Simulation summary

Calculations on HfVN2 in P-6m2 with optB88-vdW yield a volume of 10.2 Å3/atom.
With GGA-PBEsol, we obtain for AgFeF4 in Cmmm (remark: doubtful) a hole eff. mass (directional harmonic avg.) of 1.286 m_e.
Calculations on Cs2Rb2Co2O5 in C2/c with r²SCAN yield a magnetic moment of 0.00 μ_B/atom.
Calculations on InGaO3 in R3c with r²SCAN yield a calculated band gap Eg of 2.10 eV. In the lab, InGaO3 (β-Ga2O3 type, C2/m) shows a band gap of 3.3 eV (approximate).
With EAM (force field), we obtain for Ta2MoCo9 in R-3m (-1.6% uniaxial strain along [0001]) a volume of 12.1 Å3/atom.
Calculations on HfTaSSe3 in P3m1 with PBE+D3(BJ) yield a bulk modulus of 41 GPa.
Calculations on gray selenium with GGA-PBEsol (remark: doubtful: it relaxed to a cell whose proportions differ from the given one's by over 8%) yield an elastic stiffness c33 of 103.9 GPa, an elastic stiffness c44 of 38.51 GPa, a Poisson's ratio (Voigt–Reuss–Hill average) of 0.224, a longitudinal acoustic velocity (polycrystalline average) of 3.182 km s⁻¹, a polycrystalline transverse sound velocity of 1.897 km s⁻¹ and an elastic Debye temperature θD of 216.7 K. In the lab, it shows a C33 of 74.1 GPa (hexagonal, single crystal, 300 K), a C44 of 14.8 GPa (trigonal, single crystal, 298 K), a Poisson's ratio of 0.27 (trigonal, isotropic value calculated from elastic data), a longitudinal speed of sound of 3350 m/s (293 K) and a Debye temperature of 151 K (trigonal, measured at about half the Debye temperature). In the lab, Se (amorphous) shows a transverse speed of sound of 0.96 km/s (290 K).
With GGA-PBE, we obtain for manganese selenide in I-4m2 a volume of 24.5 Å3/atom. When MnSe (P63mc) is measured, the volume is 24.70 Å³/atom (diffraction).
Calculations on In5P2Sb3 in I-4m2 with GGA-PBE yield a ΔHf of -0.12 eV per atom.
Calculations on W2MoSi6 in C222 (P = 4 GPa) with MACE-MPA-0 (machine-learned potential) yield a volume of 13.2 Å3/atom.
Calculations on scandium niobate in Cmmm with GGA-PBEsol yield an electron band mass of 0.82 m_e.
Calculations on Sc2AlN3 in P-3m1 (P = 3 GPa) with SevenNet-l3i5 (machine-learned potential) yield a volume of 10.3 Å3/atom.